{"compound": "CdGa4As4S", "space_group": "R3m", "method": "evGW0", "computed band gap [eV]": 1.5}
{"compound": "La5Sb3", "space_group": "P63/mcm", "system": "(0001) surface plane", "method": "RPBE", "adsorption energy of atomic hydrogen at the GGA-RPBE level [eV]": -1.06, "E_ads of OH (RPBE) [eV]": -2.30, "DFT-RPBE adsorption energy of atomic hydrogen minus that of OH [eV]": 1.24}
{"compound": "V2Te2O9", "space_group": "Fdd2", "method": "r2SCAN", "shear modulus of elasticity [GPa]": 27, "Young's modulus (Y) [GPa]": 66}
{"compound": "KGdW2O8", "space_group": "C2/c", "method": "r2SCAN (on a learned potential's structures, which DFT didn't relax again where its forces were small, with any size correction from that potential's own relaxations)", "hydrogen interstitial migration energy for three-dimensional diffusion [eV]": 0.684}
{"compound": "InSbSe3", "space_group": "Cmc21", "method": "G0W0@r2SCAN", "computed E_g^QP (G₀W₀) [eV]": 0.59, "experiment": "InSbSe3 (α, orthorhombic): band gap = 1.1 eV"}
{"compound": "RuB4", "space_group": "Pmmn", "system": "(120) surface plane", "method": "r2SCAN+rVV10", "surface energy γ [J/m2]": 2.8}
{"compound": "Mn5Pd15B", "space_group": "P4/mmm", "method": "r2SCAN", "B_0 [GPa]": 159}
{"compound": "yttrium scandium gallium garnet (Y3Sc2Ga3O12)", "system": "gap: HSE06, wavelength: 589, thickness: 500", "method": "r2SCAN with independent particles and HSE06's gap, at long wavelengths", "index of refraction n(λ → ∞) at the independent-particle level": 1.90, "Δn(ω→0) in the IPA": 0.000, "experiment": "refractive index = 1.93 (garnet, at 1060 nm)"}
{"compound": "monoclinic Ba2BiTaO6", "method": "HSE06", "computed smallest direct band-gap energy E_g,dir [eV]": 3.56, "experiment": "Ba2BiTaO6 (R-3): band gap = 3.2 eV (film, 40 nm, optical absorption)"}
{"compound": "Sc5Rh2Ga5", "space_group": "Immm", "method": "r2SCAN", "equilibrium crystal shape (ECS) elongation": 1.14, "flatness of the equilibrium crystal habit": 1.03, "relative area of the most exposed facet family in the Wulff construction [%]": 20, "Wulff-shape surface energy Σγ_hkl A_hkl/ΣA_hkl [J/m2]": 1.467, "formation energy of a 5 nm nanoparticle [eV per atom]": -0.594, "ECS sphericity": 0.96}
{"compound": "ScAl", "space_group": "Cmcm", "method": "r2SCAN", "formation energy [eV per atom]": -0.4}
{"compound": "AgHg2GaSe4", "space_group": "I-42m", "system": "(102) surface plane", "method": "r2SCAN", "remark": "on (102), C next to Ga, H to Ga and Se", "r2SCAN CH4(g) dissociative chemisorption barrier [eV]": 1.729, "ΔE‡_diss(CH4*, r²SCAN) [eV]": 1.82, "r2SCAN transition-state energy for CH4 dissociation [eV]": 1.73}
{"compound": "Nb3C", "space_group": "Pmmn", "system": "dilute La solute", "method": "r2SCAN", "solution enthalpy ΔH_sol of lanthanum [eV]": 2.34, "enthalpy of solution of La at saturation [eV]": 2.34, "change in crystal volume on incorporating a single lanthanum impurity [Å3]": 9.8}
{"compound": "SrPr4Sn15", "space_group": "P4/mmm", "system": "temperature: 1200", "method": "PET-OMat, by classical dynamics at 300 K", "coefficient of linear thermal expansion (CLTE) at 300 K from MD simulations using a universal machine-learning potential [10⁻⁶/K]": 20.7}
{"compound": "VCrIr2", "space_group": "P4/mmm", "system": "(111) surface plane", "method": "r2SCAN", "surface energy γ [J/m2]": 2.4}
{"compound": "scheelite CaWO4", "system": "(001) surface plane", "method": "r2SCAN", "remark": "on (001), next to Ca, O and W", "ΔE‡_diss(H2*, r²SCAN) [eV]": 1.55, "r2SCAN H2(g) dissociative chemisorption barrier [eV]": 1.443, "r2SCAN transition-state energy for H2 dissociation [eV]": 1.44}